## rhombohedral Al₄Hf₃C₆ (R3̄m)
PBEsol results
atomic volume: 12 A^3/atom

## orthorhombic SnTa₃C(010) surface (Cmcm)
r2SCAN results
surface energy: 1.7 J/m²

## tetragonal ZrK₄Te₄ (P4₂/nmc)
r2SCAN+rVV10 results
atomic volume: 41 A^3/atom

## rhombohedral Bi₃Cu (R3̄m)
r2SCAN+rVV10 results
bulk modulus K: 64 GPa

## pyrochlore Ti₂Er₂O₇
HSE06 results
remark: 4f levels left out
theoretical band gap: 4.5 eV

## In7Te10 (R32), interstitial I
r2SCAN+rVV10, against HSE06's band edges results
defect donor level below the conduction band edge: 0.72 eV
acceptor transition level relative to the valence band maximum: 1.00 eV
energy separation between the deepest defect level and the nearest band edge: 0.72 eV

## high-temperature tetragonal NbO₅P
HSE06 results
atomic volume: 12 A^3/atom
observed: NbO5P (P4/n): volume = 11.97 Å³/atom (298 K, diffraction)

## rhombohedral Ba₃TeO₆ (R3̄)
HSE06 results
theoretical band gap: 5.2 eV

## CrAu7 (Fm-3m), (111) surface
r2SCAN results
remark: on the CrAu3 side of (111), C next to Cr, H to Au and Cr
r2SCAN dissociative adsorption energy of CH₄ (adjacent fragments): 1.05 eV

## monoclinic Ru₃CoCa₂B₄(111̄) surface (C2), slab: large
RPBE results
RPBE adsorption energy of H: -0.83 eV
E_ads of CO (RPBE): -2.399 eV
DFT-RPBE adsorption energy of atomic hydrogen minus that of CO: 1.57 eV

## Mg2FeF6 (P42/mnm), (210) surface
r2SCAN+U results
surface energy: 0.8 J/m²

## orthorhombic Gd₂O₅C(100) surface (Cmcm)
r2SCAN results
surface energy: 0.7 J/m²

## tetragonal In₄CdCu (I422)
r2SCAN+rVV10 results
remark: with most of the surface rearranged
weighted surface energy of the Wulff shape: 0.596 J/m²
equilibrium morphology flatness: 1
elongation of the Wulff polyhedron: 1.1
equilibrium crystal shape (ECS) sphericity Ψ: 0.96
formation energy ΔE_f for a 5 nm crystallite: 0.143 eV per atom

## WMoO4 (P-1)
r2SCANh results
theoretical band gap: 0.6 eV

## monoclinic Hf₅ScN₆ (C2/m), selenium dissolved at low concentration
PBEsol results
solution energy of Se on the N site: 1.42 eV
E_sol(Se_N) at the solubility limit: 3.89 eV
misfit volume of substitutional selenium on the nitrogen sublattice: 14.9 Å3

## rhombohedral ScHo₃O₆ (R3̄)
HSE06 with spin-orbit coupling where it matters, over all directions results
remark: without spin-orbit coupling
conduction-band effective mass: 0.49 mₑ